DFT results

MACE-MPA-0 (machine-learned potential) gives tetragonal NaCa2AlS4 (I-42m) a ΔEf of -1.56 eV per atom.

r2SCAN meta-GGA gives Ba2MgSb2 (P-3m1) a V/N of 39.5 Å^3/atom.

revPBE0 predicts that monoclinic InAl2AsPSb (C2) has a V/N of 26.0 Å^3/atom.

r²SCAN+D4+SOC predicts that monoclinic Ba3ZnCdSb4 (Cm) has a ΔEf of -0.93 eV per atom.

HSE06 hybrid DFT predicts that orthorhombic AgInTeSe (I212121) has a mixing energy relative to AgInTe2 and AgInSe2 in the I-42d structure of 12.07 meV atom⁻¹.

In experiments on CsPbI3 (Pnma), a = 10.45, b = 4.796, c = 17.76 Å (295 K, diffraction, on the paper's own axes). HSE06 hybrid DFT predicts that γ-CsPbI3 (Pnma) (-1% biaxial strain in the (001) plane) has a length of lattice vector a of 10.69 angstrom, a unit-cell parameter b of 4.813 angstrom, a lattice parameter c of 18.25 angstrom, a density ρ of 5.099 g cm⁻³, an average distance from each atom to its closest neighbor of 3.333 angstrom and a shortest center-to-vertex distance in the Cs coordination polyhedron of 3.943 angstrom.

MACE-MPA-0 (machine-learned potential) gives trigonal Ga2AlAs3 (P3m1) a minimum optical phonon frequency ω_min at the Γ point (imaginary modes negative) of 36.86 1/cm.

RS-DDH+SOC predicts that monoclinic Ba6S5Te (C2/m) (+6.75% shear, axes [001] and [010]) has a calculated electronic band gap of 3.10 eV.

r2SCAN meta-GGA gives cubic Tl2SiCl6 (Fm-3m) (remark: without LO-TO splitting) an ω_max(Γ) of 402 1/cm.

PET-OMat-S (machine-learned potential) predicts that rhombohedral PbGe4SiN8 (R3m) has a C44 of 133.0 GPa, a Hill-averaged Poisson ratio of 0.200, a longitudinal sound velocity vl (polycrystalline) of 7.327 km s⁻¹, an isotropic aggregate VS of 4.488 km s⁻¹ and a θD^el of 666.4 K.

revTPSS gives hexagonal Mo2BP (P63/mmc) a density of electronic states g(E) within roughly 0.2 eV on either side of the Fermi level of 0.599 states/eV per atom.

r2SCAN meta-GGA predicts that orthorhombic ordered Sn0.4Si0.6 (Imm2) (at 4.5 gigapascals) has a V/N of 24.1 Å^3/atom.